{"formula": "defect stannite zinc indium selenide", "sg": "I-42m", "xc": "DFT (PBEsol)", "remark": "doubtful", "mean clamped-ion dielectric constant": 8.283, "direction-averaged n(0)": 2.878, "measured": "ZnIn2Se4 (I-4): electronic permittivity = 6.84 (film, nanostructure, transmittance and reflectance)"}
{"formula": "RuCo2Ni2", "sg": "R-3m", "case": "+1.6% biaxial strain in the (0001) plane, other dimensions held", "xc": "DFT (PBEsol)", "remark": "without LO-TO splitting", "highest phonon wavenumber at q = 0 (without LO–TO splitting) [cm⁻¹]": 281}
{"formula": "Pd7In", "sg": "Fm-3m", "xc": "LDA (VWN)", "remark": "doubtful", "average DOS within approximately ±0.2 eV of the Fermi level [states/eV per atom]": 1.411}
{"formula": "Hg4SeTe3", "sg": "Amm2", "xc": "DFT (r2SCAN)", "remark": "metallic, and in good metals electrons carry most of the heat; the lattice part leaves out scattering by electrons, so may be too high", "lowest optical phonon frequency at Γ (imaginary shown as negative) [cm⁻¹]": 11.24, "lattice thermal conductivity (κ_xx + κ_yy + κ_zz)/3 at 300 K [W m-1 K-1]": 0.622, "mean phonon thermal conductivity κ_ph at 300 K, excluding phonon-isotope scattering [W m-1 K-1]": 0.623}
{"formula": "chalcopyrite AgInS2", "sg": "I-42d", "xc": "TPSSh", "calculated VBM–CBM gap [eV]": 1.21, "measured": "band gap = 1.9 eV (chalcopyrite, direct, at unspecified low temperature, electroreflectance)"}
{"formula": "rubidium yttrium ruthenium hydride (RbYRuH6)", "sg": "F-43m", "xc": "revTPSS", "remark": "doubtful", "reciprocal of the direction-averaged inverse hole effective mass [m₀]": 5.663}
{"formula": "CuAu-ordered InGaP2", "sg": "P-4m2", "xc": "PET-OMAD-S (machine-learned potential)", "alloy formation enthalpy from the F-43m parent compounds InP and GaP [meV atom⁻¹]": 21.87}
{"formula": "yttrium lutetium cobalt germanide (YLuCo4Ge4)", "sg": "Cmmm", "xc": "PET-OMat-S (machine-learned potential)", "G_VRH [GPa]": 68.06, "modulus of elasticity (Hill average) [GPa]": 173.3, "highest zone-center phonon frequency of the computed cell [cm⁻¹]": 307.5, "alloy formation enthalpy from the I4/mmm parent compounds YCo2Ge2 and LuCo2Ge2 [meV atom⁻¹]": 0.763, "VRH Poisson's ratio": 0.273, "longitudinal sound speed in the polycrystalline material [km s⁻¹]": 5.103}
{"formula": "SrCu2GeSi", "sg": "I4mm", "case": "on the lattice of SrAg2GeSi", "xc": "MS-PBEl", "average DOS within approximately ±0.2 eV of the Fermi level [states/eV per atom]": 0.356}
{"formula": "Mg2SSe", "sg": "P-4m2", "xc": "DFT (r2SCAN)", "ρ_calc [g cm⁻³]": 2.671, "nearest-neighbor distance averaged over all atoms [Å]": 2.543, "lattice parameter a [Å]": 3.782, "lattice parameter c [Å]": 6.939, "⟨d⟩ from the Mg site to its 4 NNs [Å]": 2.567}
{"formula": "sodium radium phosphide (Na4RaP2)", "sg": "R-3m", "case": "-1% uniaxial strain along [1-100]", "xc": "PET-MAD-S 1.6+D3(BJ) (machine-learned potential)", "lowest optical phonon frequency at Γ (imaginary shown as negative) [cm⁻¹]": 42.37}
{"formula": "W8Hg", "sg": "I4/mmm", "case": "+3.6% uniaxial strain along [001]", "xc": "DFT (LDA)", "atomic volume [A^3/atom]": 16.0}